{"compound": "TaNbSi3C5", "space_group": "P3m1", "system": "at 1.5 GPa", "method": "GGA-PBEsol", "volume per atom [Å³/atom]": 11.7}
{"compound": "CaAg2Ga3", "space_group": "P6/mmm", "method": "HSE", "bulk modulus K [GPa]": 66}
{"compound": "silica", "space_group": "C222_1", "system": "at 6 GPa", "method": "r²SCAN", "first-shell O bond distance (max.) [Å]": 1.613, "volume strain ε_V [%]": -17.23}
{"compound": "GeSSe", "space_group": "Cc", "method": "r²SCAN", "m_e* [m_e]": 0.77}
{"compound": "MgHgZnSSe2", "space_group": "Cc", "method": "GGA-PBEsol", "modulus of rigidity (Hill average) [GPa]": 18.94, "Young's modulus E in the Hill approximation [GPa]": 51.13, "ω_max(Γ) of the simulation cell [1/cm]": 338.8, "energy of mixing ΔE_mix (reference states: Mg2ZnSSe2 and Hg2ZnSSe2, both in space group Imm2) [meV per atom]": 1.102, "Hill-averaged Poisson ratio": 0.350, "polycrystalline P-wave velocity [km/s]": 3.876}
{"compound": "Al2PAs", "space_group": "R-3m", "system": "+0.8% biaxial strain in the (0001) plane", "method": "HSE", "mean density of states in a window of roughly ±0.2 eV centred on E_F [states/eV per atom]": 0.242, "energy relative to the unstrained structure [meV per atom]": 1.442, "mean biaxial stress (tension positive) [GPa]": 1.577}
{"compound": "TiAl2", "space_group": "Cmmm", "system": "-2% biaxial strain in the (100) plane", "method": "HSE03", "mean density of states in a window of roughly ±0.2 eV centred on E_F [states/eV per atom]": 0.317, "energy relative to the unstrained structure [meV per atom]": 9.913, "mean biaxial stress (tension positive) [GPa]": -5.282}
{"compound": "Mg6ZnO7", "space_group": "I4/mmm", "system": "+2.4% biaxial strain in the (110) plane, other dimensions held", "method": "GGA-PBEsol", "energy relative to the unstrained structure [meV per atom]": 11.56, "mean biaxial stress (tension positive) [GPa]": 8.067}
{"compound": "Ba2Y2LiAg3", "space_group": "I4mm", "method": "HSE", "volume per atom [Å³/atom]": 29.6}
{"compound": "MgZr3", "space_group": "Pm-3m", "method": "PBEsol+SOC", "mean density of states in a window of roughly ±0.2 eV centred on E_F [states/eV per atom]": 1.044}
{"compound": "MgInF6", "space_group": "Fm-3m", "method": "DFT-LDA", "remark": "without LO-TO splitting", "highest-frequency Γ mode without LO–TO splitting [1/cm]": 579}
{"compound": "CaIn2PbBr6", "space_group": "R3", "system": "-3% uniaxial strain along [0001]", "method": "GGA-PBEsol", "lowest optical phonon frequency at Γ (imaginary shown as negative) [1/cm]": 35.06, "mean clamped-ion dielectric constant": 4.523, "isotropically averaged refractive index n(λ → ∞)": 2.127, "birefringence (n_e − n_o)": -0.070}
{"compound": "CaTlSeCl", "space_group": "R3m", "method": "LDA (VWN)", "m_e* [m_e]": 1.20}
{"compound": "tetragonal perovskite potassium niobate", "system": "-2% uniaxial strain along [001]", "method": "GGA-PBEsol", "calculated energy gap [eV]": 1.54}
{"compound": "Lu4SnN2S", "space_group": "P-6m2", "method": "HSE", "heat of formation [eV atom⁻¹]": -1.58}
{"compound": "Sc7Ti", "space_group": "P-6m2", "method": "PET-OMAD-S (machine-learned potential)", "heat of formation [eV atom⁻¹]": 0.04}
{"compound": "beta-copper(I) tetraiodomercurate(II)", "system": "+1.5% uniaxial strain along [001]", "method": "RS-DDH", "calculated energy gap [eV]": 2.05, "experiment": "Cu2HgI4 (I-42m): band gap = 1.96 eV (film, optical measurement)"}
{"compound": "Cs2Y2MgCdSe6", "space_group": "Amm2", "method": "HSE", "calculated min. direct gap [eV]": 3.397}
{"compound": "YScIn2N4", "space_group": "P4mm", "system": "-2% biaxial strain in the (001) plane", "method": "HISS", "calculated energy gap [eV]": 2.21}
{"compound": "Cs2SeI4", "space_group": "I4/mmm", "system": "+1.5% biaxial strain in the (001) plane", "method": "GGA-PBEsol", "remark": "without LO-TO splitting", "highest-frequency Γ mode without LO–TO splitting [1/cm]": 151}
{"compound": "MgNiO2", "space_group": "Pmmm", "system": "-1.5% uniaxial strain along [001]", "method": "HSE", "calculated energy gap [eV]": 4.70}
{"compound": "ZnInGaTe4", "space_group": "I-4", "method": "GGA-PBEsol", "heat of formation [eV atom⁻¹]": -0.33}
{"compound": "Rb2MnCl4Br2", "space_group": "I4/mmm", "method": "PET-OMat-S (machine-learned potential)", "remark": "without LO-TO splitting", "highest-frequency Γ mode without LO–TO splitting [1/cm]": 327}
{"compound": "NiAs-type ScTe", "space_group": "P63/mmc", "system": "+3% uniaxial strain along [11-20], other dimensions held", "method": "r²SCAN", "⟨d_NN⟩ [Å]": 2.966, "shortest center-to-vertex distance in the Te coordination polyhedron [Å]": 2.966, "first-shell Te bond distance (max.) [Å]": 2.985}
{"compound": "Pb4SSe2Te", "space_group": "R3m", "system": "at 3 GPa", "method": "PET-OMAD-S (machine-learned potential)", "volume per atom [Å³/atom]": 27.3}
{"compound": "K3NbO4", "space_group": "Imm2", "method": "AM05", "m_h* (harmonic average over directions) [m_e]": 3.591}
{"compound": "ZnSc2In", "space_group": "Pmmm", "method": "optB88-vdW", "mean density of states in a window of roughly ±0.2 eV centred on E_F [states/eV per atom]": 0.759, "average v_F [10⁵ m/s]": 2.753, "free-carrier plasma energy averaged over all directions [eV]": 3.083, "⟨ρλ⟩ (orientational average) [10⁻¹⁶ Ω m²]": 18.79}
{"compound": "AgCoP", "space_group": "F-43m", "method": "GGA-PBEsol", "lowest optical phonon frequency at Γ (imaginary shown as negative) [1/cm]": 183.7}
{"compound": "In3Ga3P5As", "space_group": "P3m1", "method": "PET-OMat-S (machine-learned potential)", "lowest optical phonon frequency at Γ (imaginary shown as negative) [1/cm]": 34.05, "κ_l,avg (300 K) [W/m-K]": 14.99, "κ_lat ⊥ c at 300 K [W/m-K]": 17.20, "c-axis component of the lattice thermal conductivity tensor at 300 K [W/m-K]": 10.57, "isotropic average of the lattice thermal conductivity tensor at 300 K in the absence of isotopic disorder [W/m-K]": 15.15}
{"compound": "CuNiSn4", "space_group": "R-3m", "method": "r²SCAN+rVV10", "mean density of states in a window of roughly ±0.2 eV centred on E_F [states/eV per atom]": 0.326}
{"compound": "α-tin monosulfide", "system": "-2.25% uniaxial strain along [010], other dimensions held", "method": "DFT-LDA", "remark": "doubtful: it relaxed to a cell whose proportions differ from the given one's by over 8%", "energy relative to the unstrained structure [meV per atom]": 3.992, "axial stress under uniaxial loading (tensile positive) [GPa]": -2.497}
{"compound": "CsCl-type IrAl", "system": "-2.25% uniaxial strain along [001]", "method": "r²SCAN", "mean density of states in a window of roughly ±0.2 eV centred on E_F [states/eV per atom]": 0.325, "average v_F [10⁵ m/s]": 3.267, "energy relative to the unstrained structure [meV per atom]": 6.979, "axial stress under uniaxial loading (tensile positive) [GPa]": -7.757}